[DFT (LDA)] MgCd4Se5 (space group No. 160), ε_biax = -2.4% in the (0001) plane: ΔE vs. the undeformed cell = 9.010 meV atom⁻¹, average in-plane stress (σxx + σyy)/2 (tensile > 0) = -2.232 GPa
[SevenNet-0 (machine-learned potential)] CaCuO2 (space group No. 123), under uniaxial strain of +1% in the [100] direction (remark: without LO-TO splitting): highest phonon wavenumber at q = 0 (without LO–TO splitting) = 555 cm-1; vs measured: CaCuO2 (infinite-layer, P4/mmm): highest zone-centre phonon 573 cm⁻¹ (film, 300 K, infrared reflectivity)
[DFT (LDA)] CrCo2Al (space group Fm-3m), +2% biaxial strain in the (001) plane: magnetic moment = 0.75 μB/atom; vs measured: unstrained CrCo2Al (Fm-3m): saturation moment per atom 0.325 μB (low temperature compared to Tc, SQUID magnetometry)
[MS1] In4N3P (space group No. 156): density of states within about 0.2 eV of the Fermi energy = 0.090 states/eV per atom
[DFT (PBEsol)] MgCu4Al (space group No. 216): lowest zone-centre optic mode frequency (negative when imaginary) = 76.03 cm-1
[EAM (force field)] omega-Nb (space group P6/mmm), +3% uniaxial strain along [1-100], other dimensions held: lowest zone-centre optic mode frequency (negative when imaginary) = -170.1 cm-1
[r2SCAN+D3(BJ)] CBrN (space group No. 59), pressure: 4 GPa: lowest zone-centre optic mode frequency (negative when imaginary) = 80.66 cm-1
[DFT (PBEsol)] Ce4Mn4SiGe3 (space group No. 107) (remark: without LO-TO splitting): highest phonon wavenumber at q = 0 (without LO–TO splitting) = 357 cm-1